[r2SCAN] CsRb2Au3Sb2 (R-3m): V/N = 34.6 Å³ per atom
[LDA] TiSi2O6 (C2): V/N = 13.7 Å³ per atom
[MACE-MPA-0 (machine-learned potential)] ordered K1.5Li1.5P (R-3m): V/N = 26.8 Å³ per atom
[PBEsol] ordered Cs1.5Rb0.5AuP (Pm): V/N = 32.6 Å³ per atom
[HSE06] antiperovskite Mn4N (Pm-3m), at 3 GPa: V/N = 13.3 Å³ per atom; vs observed: Mn4N (Pm-3m) at ambient pressure: volume 11.57 Å³/atom (diffraction)
[optB88-vdW] CsAgAu2Se2 (C2/m) (remark: doubtful: it relaxed to a cell whose proportions differ from the given one's by over 8%): V/N = 31.3 Å³ per atom
[PET-OMat-S (machine-learned potential)] InAl2PAs2 (Immm): V/N = 19.5 Å³ per atom
[HSE06] In4GaP3Sb2 (R3m), at 2 GPa: V/N = 27.3 Å³ per atom
[PBEsol] WAl2 (Cmcm), at 3 GPa: V/N = 14.7 Å³ per atom
[MACE-MPA-0 (machine-learned potential)] InGa4AlSb6 (P3m1), -4.5% uniaxial strain along [11-20]: V/N = 30.2 Å³ per atom
[r²SCAN-L] Ba2LuPO6 (Fm-3m): V/N = 12.7 Å³ per atom
[HSE06] PbAgO2 (P4/mmm): V/N = 15.3 Å³ per atom